DFT results

Q: What does PET-MAD-S 1.6 (machine-learned potential) give for VSn (I4/mmm, tetragonal)?
A: The cell volume per atom is 19.1 Å³ per atom.

Task: estimate the PBEsol result for GaAl4As2Sb3 (I-4m2, tetragonal).
Answer: cell volume per atom 26.6 Å³ per atom

When unstrained VPt3 (Pm-3m) is measured, the volume is 14.59 Å³/atom (diffraction).
Q: What does r2SCAN-L give for VPt3 (Pm-3m, cubic) ((001) plane strained biaxially by +3%)?
A: The cell volume per atom is 15.5 Å³ per atom.

When unstrained La3NbO7 (Cmcm) is measured, the volume is 15.01 Å³/atom (diffraction).
Q: What does HSE06 give for La3NbO7 (Cmcm, orthorhombic) (ε_[010] = +1.6%, uniaxial)?
A: The cell volume per atom is 15.0 Å³ per atom.

Task: estimate the r2SCAN result for HfNb2WC4 (R3m, rhombohedral).
Answer: cell volume per atom 11.3 Å³ per atom

Task: estimate the PBEsol result for Rh4NiAg5 (P3m1, trigonal).
Answer: cell volume per atom 14.8 Å³ per atom

Task: estimate the HSE06 result for Mg2Pb3Se4Te (Imm2, orthorhombic).
Answer: cell volume per atom 35.3 Å³ per atom

Task: estimate the CHGNet 0.3.0 (machine-learned potential) result for Sr2UNiO6 (Fm-3m, cubic).
Answer: cell volume per atom 14.1 Å³ per atom

Q: What does r2SCAN+D3(BJ) give for TeI4 (I41/amd) (+2.4% biaxial strain in the (001) plane)?
A: The cell volume per atom is 44.1 Å³ per atom.

Q: What does PET-OMat-S (machine-learned potential) give for Li2TlAsS4 (I-42m, tetragonal) ((100) plane strained biaxially by +0.5%)?
A: The cell volume per atom is 23.5 Å³ per atom.

Task: estimate the HSE06 result for LaRuPbSi (P21/m).
Answer: cell volume per atom 22.1 Å³ per atom

Q: What does r2SCAN give for HfW3C2N2 (C2/m, monoclinic)?
A: The cell volume per atom is 10.8 Å³ per atom.

Q: What does r2SCAN+D3(BJ) give for C3H3N7S3 (P-1, triclinic) (under 3 GPa pressure)?
A: The cell volume per atom is 11.7 Å³ per atom.

Task: estimate the PET-OMAD-S (machine-learned potential) result for Sc3Ni2Cu (P-3m1, trigonal) ((0001) plane strained biaxially by -1.6%).
Answer: cell volume per atom 15.3 Å³ per atom

Task: estimate the PET-OMat-S (machine-learned potential) result for CsRbMgFeH6 (P3m1, trigonal).
Answer: cell volume per atom 16.3 Å³ per atom

Task: estimate the PET-MAD-S 1.6 (machine-learned potential) result for La3Cu (Pnma) (-0.75% biaxial strain in the (001) plane).
Answer: cell volume per atom 29.9 Å³ per atom